We ran DFT-r2SCAN on tetragonal NbRu2Ta (space group P4mm) (at a pressure of 2 GPa) (remark: doubtful: the average over energy may be far from the value at the Fermi level itself, and can even change the other way) and found that its electronic DOS in a window of about ±0.4 eV centered on the Fermi energy is 0.762 states/eV per atom.

We ran HSE06@PBE on beta-N4Si3 (space group P6_3/m) (+1% (10-10) biaxial strain) and found that its computed min. direct gap is 5.888 eV. Experimentally, unstrained N4Si3 (cubic spinel, Fd-3m) has a band gap of 4.8 eV (powder, soft X-ray absorption and emission spectroscopy).

We ran CHGNet 0.3.0+D3(BJ) (machine-learned potential) on trigonal GeO8SiZr2 (space group P3) (+0.75% [11-20] uniaxial strain) and found that its cell volume per atom is 24 Å³/atom.

We ran GFN1-xTB (tight binding) on Si2GeN4 (space group P1) (+1% uniaxial strain along [010]) and found that its computed band gap is 3.7 eV.

We ran r2SCANh on trigonal SeSiSr3 (space group P3m1) and found that its computed band gap is 1.3 eV.

We ran DFT-PBE on NbMoV2O8 (space group Pmmm) (+1.6% biaxial strain in the (001) plane, other dimensions held) and found that its total magnetic moment per atom is 0.3 μ_B/atom.

When CdMn2SnO6 (space group P-3m1) is calculated with DFT (LDA), the total magnetic moment per atom is 0.8 μ_B/atom.

When Zn3WN4 (space group Pmn21) (-2.4% biaxial strain in the (100) plane) is calculated with PET-OMat-S (machine-learned potential), the cell volume per atom is 12 Å³/atom.

When rhombohedral BiO3Ti (space group R-3c) is calculated with DFT-r2SCAN, the electronic DOS in a window of about ±0.2 eV centered on the Fermi energy is 0.374 states/eV per atom.

We ran PET-OMat-S (machine-learned potential) on rutile GeO2 and found that its elastic stiffness coefficient c13 is 145.8 GPa, its elastic stiffness coefficient c33 is 490.1 GPa and its elastic stiffness coefficient c44 is 133.7 GPa. As measured, it has a C13 of 187.4 GPa (rutile structure, 298 K), a C33 of 599.4 GPa (rutile structure, 298 K) and a C44 of 161.5 GPa (single crystal, ultrasonics).

When cubic FNTi (space group F-43m) is calculated with DFT-HSE06, the computed band gap is 3.0 eV.

We ran DFT-r2SCAN on TaNbCN (space group P3m1) (-1.2% uniaxial strain along [0001]) and found that its cell length a is 3.005 Å, its cell parameter along the c axis is 5.662 Å, its density is 11.25 g/cc, its mean nearest-neighbour (NN) spacing is 2.231 Å, its shortest N nearest-neighbour distance is 2.244 Å and its distance from nitrogen to the furthest atom in its first coordination sphere is 2.256 Å.